Al₄Zr₂C₅ in R-3m, rhombohedral, Bi_Zr, 1 in 6 by HSE -> density of states within about 0.4 eV of the Fermi level 0.163 states/eV per atom
(0 0 1)-oriented V₂CuGa surface in P2₁/m, monoclinic, 8.3 Å film by LDA (remark: doubtful: it includes the strain energy of another functional's geometry) -> surface energy 1.42 J/m²
In5Se8 in I-4m2, neutral Se vacancy (3-fold site), 26-atom cell, Se-rich by SevenNet-l3i5 (machine-learned potential) (remark: doubtful: it relaxed to a cell whose proportions differ from the given one's by over 8%) -> formation energy 0.12 eV
GaAl₇P₈ in P-42m, tetragonal, neutral Vac_P (next to 3 Al and 1 Ga), 64-atom cell, from the pure elements by LDA (remark: doubtful: it includes the strain energy of another functional's geometry) -> formation energy 4.23 eV
Al2SiTe in I-42d, (110) surface, 18.9 Å film by LDA (remark: doubtful: it includes the strain energy of another functional's geometry) -> surface energy 0.78 J/m²
(1 1 0)-oriented Sc₅IrNi₄ surface in P4/mmm, tetragonal, 4.4 Å film by r²SCAN -> mean distance to the nearest neighbour 2.503 Å, distance between the film's outermost nuclei 2.394 Å, shortest distance between two atoms 2.473 Å
ZrTeS₄, neutral Te_Zr in a sheet, 36-atom cell, from the pure elements by TM (remark: doubtful: it includes the strain energy of another functional's geometry) -> formation energy 4.94 eV
BaGe₇P₁₂ in R-3, rhombohedral, Pb_Ge (6-fold site), 7.14% Pb by r²SCAN -> theoretical widest gap near the Fermi level 0.989 eV, theoretical gap between filled and empty levels 0.989 eV [expt.: undoped BaGe7P12 (R-3): band gap 1.6 eV (powder, diffuse reflectance)]
Y8SiTe3Se3 in R-3m by r²SCAN -> lattice constant a 8.311 Å, lattice constant c 20.98 Å
InGa2Te4 in I-4, neutral Ga-on-In antisite, 35-atom cell by GGA-PBEsol -> density of states within about 0.4 eV of the Fermi level 0.487 states/eV per atom
Zr₄InN₂ in Cmcm, orthorhombic, neutral Vac_Zr (3-fold site), 28-atom cell, from the pure elements by r²SCAN -> formation energy 2.12 eV
Pt₂BiSbSe₂ in Pm, monoclinic by r²SCAN -> density 10.47 g/cm³, mean distance to the nearest neighbour 2.633 Å, mean distance from Sb to its 4 nearest neighbours 2.670 Å, mean distance from Bi to its 4 nearest neighbours 2.755 Å
InAl₂NAs₂, thin (11-20)-oriented layer, about 8 Å thick (on the ordered crystal's own axes), with Sb for the outermost As by GGA-PBEsol -> electron affinity 4.21 eV
(10-10)-oriented Ca₂Mg₃Ir surface in P6₃/mmc, hexagonal, 15.3 Å film by HSE -> density of states within about 0.2 eV of the Fermi level 0.504 states/eV per atom
YCo2In in Pmma, (001) surface, 21.2 Å film by HSE -> theoretical band gap 0.00 eV
TaPdCu₄ in F-43m, cubic by OFR2 (remark: doubtful: the average over energy may be far from the value at the Fermi level itself, and can even change the other way) -> density of states within about 0.4 eV of the Fermi level 0.466 states/eV per atom
Ba₈Ir₄CuAu₃ in R3m, rhombohedral by LDA -> density of states within about 0.4 eV of the Fermi level 0.678 states/eV per atom
Zn2PbSnTe4 in P2/m by PET-OMAD-S (machine-learned potential) -> shear modulus (Hill average) 18.22 GPa, Young's modulus (Hill average) 48.75 GPa, highest zone-centre vibration of the computed cell 132.2 cm⁻¹, Poisson's ratio (Hill average) 0.338, longitudinal speed of sound in a polycrystal 3.162 km/s, transverse speed of sound in a polycrystal 1.565 km/s
MgPb₂S₂Se in P3m1, trigonal, Cl_Se, 1 in 4 by r²SCAN -> lattice constant a 4.012 Å, lattice constant c 10.52 Å, mean distance from the doped site to its 6 nearest neighbours 2.979 Å, change in volume per atom -0.490 %
beta-TaNO in P2₁/c, monoclinic, Pt_Ta, 1 in 8 by HSE -> theoretical widest gap near the Fermi level 1.734 eV, theoretical gap between filled and empty levels 1.734 eV, net spin moment of the cell 1 μB, largest spin moment on one atom 0.618 μB [expt.: undoped TaNO (P21/c): band gap 2.4 eV]
GaNbO₄ in I-4, tetragonal, Mo_Nb, 1 in 4 by r²SCAN -> lattice constant a 6.009 Å, lattice constant c 8.215 Å, mean distance from the doped site to its 4 nearest neighbours 1.816 Å, change in volume per atom -1.451 %
Hf3Ti2C2N3 in R-3m, neutral N vacancy (next to 6 Hf), 40-atom cell, from the pure elements by PET-MAD-S 1.6 (machine-learned potential) -> formation energy 3.37 eV
La₂S₃ in C2/m, monoclinic by HSE -> theoretical widest gap near the Fermi level 2.991 eV, theoretical gap between filled and empty levels 2.991 eV [expt.: La2S3 (phase not stated): band gap 2.91 eV]
Rb₂NaAlH₆ in Fm-3m, cubic, neutral Hᵢ, 40-atom cell by r²SCAN -> net spin moment of the cell 1 μB, largest spin moment on one atom 0.062 μB